DFT results

HSEsol predicts that $\mathrm{Pb_{Cr}}$ in NaLiCr$_2$O$_4$ in No. 2 (1 in 8) has a calculated widest gap near the Fermi level of 1.205 eV, a calculated gap between filled and empty levels of 0.949 eV, a net spin moment of the cell of 2 μB and a largest spin moment on one atom of 2.499 μB.
LDA gives neutral $\mathrm{V_{O}}$ (next to 1 Ti) in Pb$_3$ZrTi$_2$O$_9$ in No. 35 (30-atom cell) a calculated widest gap near the Fermi level of 1.276 eV and a calculated gap between filled and empty levels of 0.563 eV.
HSEsol predicts that Cs$_2$MnTe$_2$ in No. 15 has a calculated widest gap near the Fermi level of 2.912 eV, a calculated gap between filled and empty levels of 2.912 eV and a largest spin moment on one atom of 4.418 μB.
LDA gives $\mathrm{Mg_{Sc}}$ in Ge$_2$Sc$_2$Te$_5$ in No. 164 (1 in 8) a calculated widest gap near the Fermi level of 0.591 eV and a calculated gap between filled and empty levels of 0.000 eV.
Experiment gives Mo0.5W0.5Se2 (monolayer, P63/mmc) an optical gap of 1.65 eV (monolayer, 12 K, photoluminescence). r2SCAN+rVV10 predicts that WMoSe4 in Pmmn has a calculated widest gap near the Fermi level of 1.000 eV and a calculated gap between filled and empty levels of 1.000 eV.
LDA predicts that neutral $\mathrm{H_{i}}$ in sinoite (disilicon dinitride oxide) (40-atom cell) has a calculated widest gap near the Fermi level of 2.761 eV and a calculated gap between filled and empty levels of 2.761 eV.
As measured, Al1.5Ga0.5O3 (alloy, R-3c) has a band gap of 7.88 eV (film, XPS energy-loss onset). PBE gives neutral $\mathrm{V_{Al}}$ (site 1 of 2) in ordered Al$_{1.5}$Ga$_{0.5}$O$_3$ in No. 148 (40-atom cell) a calculated widest gap near the Fermi level of 4.328 eV and a calculated gap between filled and empty levels of 0.000 eV.
LDA predicts that neutral $\mathrm{V_{Cr}}$ (6-fold site) in a sheet of Cr$_3$AlO$_4$Cl$_4$ (24-atom cell) has a calculated widest gap near the Fermi level of 0.221 eV and a calculated gap between filled and empty levels of 0.000 eV.